DFT results

compound & space group & system & method & remark & result & experiment \\
\hline
WV$_2$Se$_4$Te$_2$ & P3m1, trigonal & no spin & r²SCAN+D3(BJ) & - & density of states within about 0.2 eV of the Fermi energy 0.944 states/eV per atom & - \\
Au$_4$B & R$\bar{3}$m, rhombohedral & -2.4% biaxial strain in the (0001) plane & HSE06 & - & density of states within about 0.2 eV of the Fermi energy 0.270 states/eV per atom & - \\
Sc$_3$AsSeS & Imm2, orthorhombic & -1.5% biaxial strain in the (001) plane & WC+SOC & - & density of states within about 0.2 eV of the Fermi energy 0.454 states/eV per atom & - \\
Ca$_2$MgPt$_4$Ge$_3$ & P$\bar{4}$m2, tetragonal & -2% biaxial strain in the (110) plane & AM05 & - & density of states within about 0.2 eV of the Fermi energy 0.498 states/eV per atom & - \\
CoNi2 & C2/m & -1% uniaxial strain along [010] & r2SCAN & - & density of states within about 0.2 eV of the Fermi energy 0.851 states/eV per atom; spin polarisation in the vicinity of the Fermi level -68.63 %; largest local magnetic moment (spin contribution) 1.902 μ_B & - \\
TiVSTe$_3$ & P3m1, trigonal & - & HSE06 & - & density of states within about 0.2 eV of the Fermi energy 0.268 states/eV per atom; spin polarisation in the vicinity of the Fermi level 30.78 %; largest local magnetic moment (spin contribution) 1.813 μ_B & - \\
YSb (yttrium monoantimonide) & Pm$\bar{3}$m, cubic & on the lattice of LaSb & LAK & - & density of states within about 0.2 eV of the Fermi energy 0.627 states/eV per atom & - \\
Pt$_3$Rh$_3$Al$_2$ & Pmmm, orthorhombic & - & r2SCAN & - & density of states within about 0.2 eV of the Fermi energy 0.633 states/eV per atom & - \\
RuRhNiCu & Cmm2, orthorhombic & - & AM05 & - & density of states within about 0.2 eV of the Fermi energy 1.475 states/eV per atom; mean carrier speed at the Fermi energy 2.547 10⁵ m/s & - \\
Ir$_4$ZnGa$_3$ & P4/mmm, tetragonal & - & r2SCAN & - & density of states within about 0.2 eV of the Fermi energy 0.152 states/eV per atom & - \\
LaZn$_3$Al & I4mm, tetragonal & +1.6% uniaxial strain along [110], other dimensions held & r2SCAN & - & density of states within about 0.2 eV of the Fermi energy 0.401 states/eV per atom; E$_{strain}$ 1.832 meV per atom; σ (uniaxial, tension positive) 1.973 GPa & - \\
TaMoNiAl & F$\bar{4}$3m, cubic & +1.5% uniaxial strain along [001] & vdW-DF-C09 & - & density of states within about 0.2 eV of the Fermi energy 0.495 states/eV per atom; mean carrier speed at the Fermi energy 2.330 10⁵ m/s; E$_{strain}$ 2.075 meV per atom; σ (uniaxial, tension positive) 2.700 GPa & - \\
AuPTe & Cm, monoclinic & +2.4% uniaxial strain along [010], other dimensions held & PBEsol & doubtful: the k-mesh, or the interpolation on it, may be too coarse & density of states within about 0.2 eV of the Fermi energy 0.305 states/eV per atom & - \\
Fe$_3$Sn & P6$_3$/mmc, hexagonal & +0.5% uniaxial strain along [1-100] & r2SCAN & - & density of states within about 0.2 eV of the Fermi energy 0.528 states/eV per atom; spin polarisation in the vicinity of the Fermi level -30.15 %; largest local magnetic moment (spin contribution) 2.615 μ_B & unstrained Fe3Sn (P63/mmc): ordered moment = 2.27 μB (single crystal, for Fe, 2 K, SQUID saturation magnetisation per Fe) \\
Sr & Im-3m & -1.5% biaxial strain in the (111) plane & PBEsol & - & density of states within about 0.2 eV of the Fermi energy 1.089 states/eV per atom; mean carrier speed at the Fermi energy 2.941 10⁵ m/s; E$_{strain}$ 3.729 meV per atom; mean in-plane stress σ$_∥$ (positive = tensile) -0.543 GPa & - \\
Mg6CuGa & Amm2 & - & PBEsol & doubtful: the k-mesh, or the interpolation on it, may be too coarse & density of states within about 0.2 eV of the Fermi energy 0.292 states/eV per atom & - \\
CoVO$_4$ & Cmmm, orthorhombic & - & rSCAN & doubtful & density of states within about 0.2 eV of the Fermi energy 0.375 states/eV per atom & - \\
ErAuAg & I4mm & - & PBEsol+U & - & density of states within about 0.2 eV of the Fermi energy 1.988 states/eV per atom; mean carrier speed at the Fermi energy 1.508 10⁵ m/s; spin polarisation in the vicinity of the Fermi level -79.59 %; largest local magnetic moment (spin contribution) 2.389 μ_B & - \\
PtZrSe$_3$Te & Pm, monoclinic & - & LDA & - & density of states within about 0.2 eV of the Fermi energy 0.205 states/eV per atom & - \\
Ir$_3$Pd$_5$ & P4/mmm, tetragonal & - & vdW-DF2 & - & density of states within about 0.2 eV of the Fermi energy 1.894 states/eV per atom & - \\
Au$_6$Ga & R$\bar{3}$, rhombohedral & - & OFR2 & - & density of states within about 0.2 eV of the Fermi energy 0.292 states/eV per atom & - \\
TiNb$_4$ & C2/m, monoclinic & +1.6% uniaxial strain along [100] & TASK & - & density of states within about 0.2 eV of the Fermi energy 1.198 states/eV per atom & - \\
Pd5Cu3 & I4mm & on the lattice of Ag5Cu3 & PBEsol & - & density of states within about 0.2 eV of the Fermi energy 1.154 states/eV per atom; Hill shear modulus 40.12 GPa; isotropic Young's modulus in the Voigt–Reuss–Hill (VRH) scheme 107.5 GPa; C$_{11}$ 144.2 GPa; C$_{12}$ 91.81 GPa; C$_{13}$ 100.0 GPa & - \\
Ge$_2$TeSe$_6$ & C2/m, monoclinic & on the lattice of Sn2TeSe6 & rev-vdW-DF2 & - & density of states within about 0.2 eV of the Fermi energy 0.221 states/eV per atom & - \\
TaPtS$_3$Se & P3m1, trigonal & - & HSE06 & - & density of states within about 0.2 eV of the Fermi energy 0.276 states/eV per atom & - \\
Hf2Al2C3 & C2/m & on the lattice of Hf2V2C3 & vdW-DF3-opt1 & - & density of states within about 0.2 eV of the Fermi energy 0.272 states/eV per atom & - \\
1T-platinum(IV) selenide & P$\bar{3}$m1, trigonal & +5.4% shear strain between [1-100] and [11-20] & rev-vdW-DF2 & - & density of states within about 0.2 eV of the Fermi energy 0.281 states/eV per atom; mean carrier speed at the Fermi energy 4.401 10⁵ m/s; E$_{strain}$ 10.90 meV per atom; shear stress σ$_s$ 3.166 GPa & - \\
ScNi$_2$ & Fd$\bar{3}$m, cubic & at 10 GPa & r²SCAN+rVV10 & - & density of states within about 0.2 eV of the Fermi energy 0.611 states/eV per atom & - \\
MoPd & Pmma & - & PBEsol & - & density of states within about 0.2 eV of the Fermi energy 0.811 states/eV per atom; mean carrier speed at the Fermi energy 3.667 10⁵ m/s & - \\
WMn$_2$B$_4$ & Immm, orthorhombic & - & MS-PBEl & - & density of states within about 0.2 eV of the Fermi energy 0.283 states/eV per atom; spin polarisation in the vicinity of the Fermi level -31.77 %; largest local magnetic moment (spin contribution) 1.945 μ_B & - \\
ordered TiS$_{1.5}$Te$_{0.5}$ & P3m1, trigonal & at 4 GPa & LDA+SOC & - & density of states within about 0.2 eV of the Fermi energy 0.378 states/eV per atom & - \\
Ir$_2$MnZn$_5$ & I4/mmm, tetragonal & - & vdW-DF-C09 & - & density of states within about 0.2 eV of the Fermi energy 0.478 states/eV per atom; spin polarisation in the vicinity of the Fermi level -37.85 %; largest local magnetic moment (spin contribution) 3.312 μ_B & - \\